Simulation summary

orthorhombic TaWSe4 (Pmmn), +2% [001] uniaxial strain, lateral dimensions fixed by DFT (PBEsol) (remark: doubtful) -> electronic density of states near the Fermi level (within about 0.4 eV) 0.452 states/eV per atom
hexagonal KNi2In9 (P6/mmm), +2% isotropic strain within the (11-20) plane by DFT (PBE) -> electronic density of states near the Fermi level (within about 0.4 eV) 0.342 states/eV per atom
rhombohedral ZrNb5N6 (R32), +4.5% isotropic strain within the (10-10) plane by DFT (r2SCAN) (remark: doubtful: the average over energy may be far from the value at the Fermi level itself, and can even change the other way) -> electronic density of states near the Fermi level (within about 0.4 eV) 0.278 states/eV per atom
tetragonal Cr3P (I-42m), (110) plane strained biaxially by -3%, remaining dimensions unchanged by DFT (PBE) -> electronic density of states near the Fermi level (within about 0.4 eV) 0.951 states/eV per atom, ⟨σ∥⟩ (tension positive) -20.71 GPa
tetragonal ordered Zr0.5Ti0.5N (P4/mmm) by DFT (PBE) -> electronic density of states near the Fermi level (within about 0.4 eV) 0.402 states/eV per atom
hexagonal TaSSe (P-6m2) by DFT (r2SCAN) (remark: doubtful) -> electronic density of states near the Fermi level (within about 0.4 eV) 0.616 states/eV per atom
hexagonal NbSiC2 (P6_3mc) by DFT (LDA) -> electronic density of states near the Fermi level (within about 0.4 eV) 0.412 states/eV per atom
trigonal TaVCN (P31m), +1.5% [11-20] uniaxial strain by revTPSS -> electronic density of states near the Fermi level (within about 0.4 eV) 0.624 states/eV per atom
trigonal HfZr3Ti2N6 (P-3m1), +1% [11-20] uniaxial strain by DFT (PBE) -> electronic density of states near the Fermi level (within about 0.4 eV) 0.341 states/eV per atom
VFe2Sn (I4/mmm) by DFT (PBE) -> electronic density of states near the Fermi level (within about 0.4 eV) 0.759 states/eV per atom, largest on-site spin moment 1.455 μ_B
trigonal ordered Hf0.2Ti0.8Se2 (P-3m1), P = 1.5 GPa by r2SCAN+rVV10 -> electronic density of states near the Fermi level (within about 0.4 eV) 0.232 states/eV per atom
hexagonal ordered W0.25Mo0.75N (P6_3mc) by DFT (PBEsol) -> electronic density of states near the Fermi level (within about 0.4 eV) 0.403 states/eV per atom
FeAu7 (I4/mmm) by DFT (LDA) -> electronic density of states near the Fermi level (within about 0.4 eV) 0.742 states/eV per atom, largest on-site spin moment 2.900 μ_B
hollandite-type KIr4O8 (I4/m) by DFT (PBEsol) (remark: doubtful) -> electronic density of states near the Fermi level (within about 0.4 eV) 0.536 states/eV per atom
Ag3CuNi2Sn2 (Pm) by DFT (PBEsol) -> electronic density of states near the Fermi level (within about 0.4 eV) 0.418 states/eV per atom
monoclinic HfW3Ge2Si6 (Cm) by DFT (PBEsol) -> electronic density of states near the Fermi level (within about 0.4 eV) 0.250 states/eV per atom
hP12-WB2 (P63/mmc), -2.4% biaxial strain in the (10-10) plane, other dimensions held by SCAN -> electronic density of states near the Fermi level (within about 0.4 eV) 0.233 states/eV per atom
orthorhombic NaFeMnO4 (Imma) by DFT (PBE) (remark: doubtful) -> electronic density of states near the Fermi level (within about 0.4 eV) 0.359 states/eV per atom
orthorhombic BiVN2Br2 (Amm2) by PBE+D3(BJ) (remark: doubtful) -> electronic density of states near the Fermi level (within about 0.4 eV) 0.689 states/eV per atom
monoclinic ordered MoReS2.5Se1.5 (Pm), +1.6% [010] uniaxial strain, lateral dimensions fixed by PBE+D3(BJ) -> electronic density of states near the Fermi level (within about 0.4 eV) 0.460 states/eV per atom, elastic strain energy 2.203 meV/atom, uniaxial stress (tension positive) 2.354 GPa
ScMn6Ge6 (P6/mmm), +2% uniaxial strain along [1-100] by DFT (PBE) -> electronic density of states near the Fermi level (within about 0.4 eV) 0.532 states/eV per atom, spin polarisation near the Fermi level 4.03 %, largest on-site spin moment 2.064 μ_B, elastic strain energy 4.214 meV/atom, uniaxial stress (tension positive) 4.669 GPa [lab value: unstrained ScMn6Ge6 (P6/mmm): ordered moment 1.94 μB (for Mn, 300 K, neutron powder diffraction)]
tetragonal NiMn (P4/mmm) by DFT (PBEsol) -> electronic density of states near the Fermi level (within about 0.4 eV) 0.956 states/eV per atom, largest on-site spin moment 2.731 μ_B
orthorhombic Pt7FeNi8 (Fmmm) by r2SCAN+rVV10 -> electronic density of states near the Fermi level (within about 0.4 eV) 0.912 states/eV per atom, spin polarisation near the Fermi level -58.38 %, largest on-site spin moment 3.369 μ_B
monoclinic HfNbO4 (P2_1/m) by DFT (PBE) -> electronic density of states near the Fermi level (within about 0.4 eV) 0.353 states/eV per atom
TaNbCN (P-6) by DFT (r2SCAN) -> electronic density of states near the Fermi level (within about 0.4 eV) 0.331 states/eV per atom
rhombohedral LaFeS3 (R3m), P = 1.5 GPa by DFT (PBE) (remark: doubtful) -> electronic density of states near the Fermi level (within about 0.4 eV) 0.609 states/eV per atom
rhombohedral RuIr3O8 (R-3), -0.8% isotropic strain within the (0001) plane by DFT (PBE) (remark: doubtful) -> electronic density of states near the Fermi level (within about 0.4 eV) 0.598 states/eV per atom
orthorhombic ordered NbW0.5Mo0.5Te4 (Pmm2) by rev-vdW-DF2 (remark: doubtful) -> electronic density of states near the Fermi level (within about 0.4 eV) 0.518 states/eV per atom
monoclinic WSTe (Pm), -3% [010] uniaxial strain by r2SCAN+D3(BJ) -> electronic density of states near the Fermi level (within about 0.4 eV) 0.259 states/eV per atom, elastic strain energy 9.948 meV/atom, uniaxial stress (tension positive) -4.666 GPa
rhombohedral Mo2CrN3 (R-3c) by DFT (r2SCAN) -> electronic density of states near the Fermi level (within about 0.4 eV) 0.604 states/eV per atom
V4GaS8 (F-43m), -0.8% biaxial strain in the (110) plane by DFT (PBEsol) -> electronic density of states near the Fermi level (within about 0.4 eV) 0.528 states/eV per atom, spin polarisation near the Fermi level 5.17 %, largest on-site spin moment 1.029 μ_B, elastic strain energy 1.561 meV/atom, ⟨σ∥⟩ (tension positive) -1.296 GPa [lab value: unstrained V4GaS8 (rhombohedral lacunar spinel, R3m): ordered moment 0.22 μB (for V, 1.5 K, powder neutron diffraction)]
VReS3Se (P3m1), on the lattice of SnReS3Se by DFT (LDA) -> electronic density of states near the Fermi level (within about 0.4 eV) 0.625 states/eV per atom, spin polarisation near the Fermi level -9.72 %, largest on-site spin moment 0.576 μ_B